DFT results

* Al2CuSc in P4/mmm: OFR2 enthalpy of formation -0.4 eV per atom
* Sn3FeRe2 in Cmmm, at the lattice parameters of Mn2FeSn3: HSE12s theoretical band gap Eg 0.0 eV
* magnesium orthogermanate (Mg2GeO4) in P-3m1: rigid-ion Morse (force field) (remark: without LO-TO splitting) highest phonon wavenumber at q = 0 (without LO–TO splitting) 883 cm-1 [lab value: Mg2GeO4 (Fd-3m): highest zone-centre phonon 777 cm⁻¹ (powder, Raman)]
* CsRb2Na3As2 in R-3m: DFT (r2SCAN) lowest Γ-point phonon frequency excluding acoustic modes (imaginary reported as negative) -28.29 cm-1
* RbCaAuS2 in Cmme: hybrid DFT (HSE06) enthalpy of formation -1.3 eV per atom
* Al3Co5 in Im-3m: hybrid DFT (HSE06) enthalpy of formation -0.5 eV per atom
* Sn2Cu in Fm-3m, at the lattice parameters of PdSn2: DFT (r2SCAN) (remark: doubtful) density of states within about 0.2 eV of the Fermi energy 0.486 states/eV per atom, mean carrier speed at the Fermi energy 11.02 10⁵ m/s
* Sr2PdPtAs2 in Pc: optB88-vdW (remark: doubtful: it includes the strain energy of another functional's geometry) excess enthalpy over a mechanical mixture of I41md SrPtAs and I41md SrPdAs -1.697 meV/atom
* PdKCsC2 in P3m1, at the lattice parameters of RbKPdC2: hybrid DFT (HSE06) theoretical minimum direct energy gap 2.657 eV
* SrYAu2Ga2 in P-3m1: DFT (PBEsol) bulk modulus K 69 GPa
* Ga4In2AuAgLa2 in C2, +1.6% (001) biaxial strain: vdW-DF-C09 density of states within about 0.2 eV of the Fermi energy 0.306 states/eV per atom
* Ni5Al3 in Cmmm: DFT (r2SCAN) density of states within about 0.2 eV of the Fermi energy 0.471 states/eV per atom
* Co2LuGe2 in I4/mmm: HSEsol lowest Γ-point phonon frequency excluding acoustic modes (imaginary reported as negative) 112.5 cm-1
* BiScS2 in C2/c, under uniaxial strain of -1.6% in the [010] direction: DFT (PBEsol) length of lattice vector a 16.87 angstrom, lattice parameter b 3.578 angstrom, length of lattice vector c 6.339 angstrom, volumetric mass density 5.568 g/cm³, average distance from each atom to its closest neighbor 2.582 angstrom, minimum first-shell distance around Bi 2.756 angstrom
* BaZnIn2Ge in Imm2: DFT (PBEsol) (remark: without LO-TO splitting) highest phonon wavenumber at q = 0 (without LO–TO splitting) 192 cm-1
* AgCuAl2Te4 in I-4, +3% biaxial strain in the (100) plane: MN15-L theoretical band gap Eg 1.7 eV